Computed values

Q: What does r2SCAN give for the (151) surface of ErNiZnSi2 (Cmmm) (no spin)?
A: The WF is 4.00 eV.

Task: estimate the r2SCAN result for Na5Ca3Pd (P-62m).
Answer: atomic volume 35.3 Å³/atom

Task: estimate the Boltzmann equation in r2SCAN+U result for CuCsO (#63) (temperature: 300).
Answer: r2SCAN+U direction-averaged lattice thermal conductivity κL at room temperature 1.36 W/m·K, minimum over directions of the lattice thermal conductivity κl at room temperature from Boltzmann transport using r2SCAN with a Hubbard U correction 0.78 W/m·K, κ_lat anisotropy ratio (max/min) at room temperature from BTE calculations using r2SCAN with a Hubbard U correction 2.82, mean phonon Γ/ω at room temperature (r2SCAN+U BTE) 5.62 % and wave-like tunneling fraction of the lattice thermal conductivity at room temperature from the Boltzmann transport equation with r2SCAN+U 8.18 %

Q: What does r2SCAN give for B20 MnSi (#198)?
A: The atomic volume is 11.8 Å³/atom.
Experimentally, it has a volume of 11.82 Å³/atom (diffraction).

Q: What does r2SCAN give for the ZnCu14Si4 (001) surface (#122)?
A: The E_surf is 1.50 J/m2.

Q: What does r2SCAN give for Pd2Fe (#139)?
A: The largest atomic magnetic moment is 3.35 Bohr magnetons, the magnetization is 1.07 T, the absolute spin polarisation at the Fermi level is 59 % and the min(E_non-FM) − EFM is 24 meV per magnetic atom.

Task: estimate the r2SCAN result for Gd2O2Te (#139).
Answer: formation energy from the elements -3.19 eV atom⁻¹

Q: What does r2SCAN give for WO3 (#14)?
A: The high-frequency relative permittivity is 5.24, the frequency of the lowest-lying optic mode at the zone centre is 47 cm⁻¹, the highest zone-centre vibrational frequency including the LO shift is 1076 cm⁻¹ and the mean polar phonon frequency is 132 cm⁻¹.
Experiment gives WO3 (phase not stated) an electronic permittivity of 5 (298 K, evaporated film).

Q: What does HSE06 give for KBO2 (#167)?
A: The calculated direct gap Eg^dir is 5.98 eV.

Task: estimate the r2SCAN, for the best-conducting or the mean polarisation result for Ru3W (#187) (remark: above a zero of ε1 at 1.17 eV that is too damped to count).
Answer: lowest plasmon energy for the electric field along the most conductive direction or averaged over directions 10.90 eV

Q: What does r2SCAN+U give for NaFePO4 (Pnma)?
A: The bulk modulus K is 95 GPa.

Q: What does strained cells' levels (r2SCAN, without spin-orbit coupling) give for Cu3La3Sb4 (#220) (temperature: 300, bands: hse06, carriers: electrons, doping: 19)?
A: The deformation potential Ξ of the conduction band is 1.5 eV.

Q: What does HSE06+D3 give for Bi2PbSe4 (#166)?
A: The calculated direct gap Eg^dir is 0.70 eV, the ρ is 8.12 g cm⁻³ and the energy above the convex hull of competing phases is 1 meV atom⁻¹.
Experiment gives it a band gap of 0.32 eV.

Task: estimate the r2SCAN result for BeMg2N2 (#166).
Answer: bulk modulus K 109 GPa

Q: What does r2SCAN give for MgSi4N6 (#11)?
A: The bulk modulus K is 91 GPa.

Task: estimate the r2SCAN result for NaInSn3Ge2 (P21212).
Answer: atomic volume 29.6 Å³/atom

Q: What does r2SCAN give for Sc2SiBSe (#187)?
A: The bulk modulus K is 120 GPa.

Q: What does r2SCAN give for Y5SrP2S4 (#164)?
A: The atomic volume is 22.6 Å³/atom.

Q: What does r2SCAN give for ZnIr2Se4 (Fd-3m)?
A: The ρ is 8.79 g cm⁻³, the energy above the convex hull of competing phases is 25 meV atom⁻¹ and the cohesive energy per atom is 4.18 eV atom⁻¹.

Task: estimate the r2SCAN+rVV10 result for zinc-blende MgSe (#216) (temperature: 300).
Answer: c-axis κ_lat at room temperature from first-principles Boltzmann transport (r²SCAN) 25.37 W/m·K

Task: estimate the r2SCAN+rVV10, for the best-conducting or the mean polarisation result for Bi12LaSr15Br4 (#229).
Answer: lowest plasmon energy for the electric field along the most conductive direction or averaged over directions 1.52 eV

Task: estimate the r2SCAN+rVV10 result for LiAlSiTe4 (Pm).
Answer: bulk modulus K 28 GPa

Task: estimate the r2SCAN+U result for cryolite-type MnNa3F6.
Answer: bulk modulus K 52 GPa

Task: estimate the r2SCAN result for W5Nb4La4O27 (#123).
Answer: bulk modulus K 214 GPa